Task: estimate the DFT-r2SCAN result for C6H8N4 (P21/c).
Answer: computed band gap 3.46 eV

Task: estimate the r2SCAN+rVV10 result for Sc2GeO5 (C2/c).
Answer: E_f -3.12 eV atom⁻¹

Q: What does r2SCANh give for scheelite SrWO4 (I41/a)?
A: The average volume per atom is 14.6 Å³/atom.

Task: estimate the HSEsol result for In3AsSe3 (Cm).
Answer: computed band gap 0.84 eV

Q: What does r2SCAN+rVV10 give for the (110) surface plane of CsCl-type ScCu?
A: The work function Φ is 3.69 eV.

Q: What does the study of a defect in HSE06 (with r2SCAN+rVV10's lattice and size correction) give for the F interstitial (F_i) in Ag2InGaTe2Se2 (C2)?
A: The HSE06 donor charge transition level below the conduction band minimum is 0.86 eV, the defect acceptor ionization energy E_A − E_V calculated with HSE06 is 0.33 eV and the deepest defect transition level measured from the nearer of the VBM and CBM (HSE06) is 0.33 eV.

Task: estimate the HSE06 with spin-orbit coupling result for Sb14Te13S8 (R-3).
Answer: difference between the direct and fundamental band gaps (HSE06+SOC) 0.00 eV and E_g(HSE06) − E_g(HSE06+SOC) 0.25 eV

Q: What does r2SCAN+rVV10 give for Ag2PdF4 (I4/mmm)?
A: The magnetic moment is 0.00 μ_B/atom.

Task: estimate the DFT-r2SCAN result for the (0001) surface of Zr2AlN (P63/mmc) (slab: large).
Answer: E_ads(F) from r2SCAN -3.128 eV

Q: What does DFT-r2SCAN give for Sr2CaP2 (Cmc21)?
A: The E_f is -1.28 eV atom⁻¹.

Q: What does DFT-r2SCAN give for the B interstitial (B_i) in rock-salt indium(III) phosphide (remark: sensitive to the k-mesh)?
A: The interstitial boron binding energy is -0.51 eV.

Measurements on MoSe0.5S1.5 (alloy, P63/mmc) find an optical gap of 1.79 eV (1 layer, photoluminescence).
Task: estimate the HSE06+D3 result for ordered MoSe0.5S1.5 (P3m1).
Answer: computed band gap 1.14 eV

Task: estimate the r2SCAN+rVV10 result for Hf2(CN2)N2 (P-3m1).
Answer: shear modulus of elasticity 26 GPa and Young's modulus 75 GPa

Task: estimate the DFT-HSE06 result for Ca3Sn2O7 (Cmc21).
Answer: computed minimum direct band gap 4.52 eV, ρ 5.00 g/cc and formation energy with respect to competing phases 22 meV atom⁻¹

Q: What does DFT-PBEsol give for the (110) surface plane of ordered Hf0.5Ti2.5C2 (C2/m)?
A: The surface energy σ is 2.23 J/m^2.

Task: estimate the r2SCAN+rVV10 result for MgCrN2 (R-3m).
Answer: max. atomic moment 1.87 Bohr magnetons, magnetisation μ_0M 0.64 T, spin polarization ratio at the Fermi energy (absolute value) 100 % and min(E_non-FM) − E_FM 7 meV per magnetic atom